Simulation summary

According to PET-OMat-S (machine-learned potential), CuFeAg₂P₂O₈ (P4̄) (remark: doubtful: it relaxed to a cell whose proportions differ from the given one's by over 8%) has a bulk modulus K of 53 GPa.
According to HSE06, Pb3Ge5Se2Te6 (Cm) (+1% uniaxial strain along [100]) has a calculated band gap of 0.7 eV.
According to r2SCAN, Ba3SrNb2O9 (P-3m1) (-1.2% uniaxial strain along [11-20]) has a strain energy per atom of 1.252 meV per atom and a uniaxial stress (+ tensile, − compressive) of -1.953 GPa.
According to PBEsol, AgCaAs (P6₃mc) has a volume of 21 A^3/atom. In the lab, AgCaAs (P-62m) shows a volume of 21.32 Å³/atom (diffraction).